When V2MgO6 (space group C2/m) (-1.6% biaxial strain in the (010) plane) is calculated with DFT-r2SCAN, the cell volume per atom is 13 Å³/atom. In the lab, unstrained V2MgO6 (C2/m) shows a volume of 11.28 Å³/atom (diffraction).
We ran HSE12s+SOC on TlRbSe (space group R3m) and found that its Debye temperature from elastic constants is 112.0 K.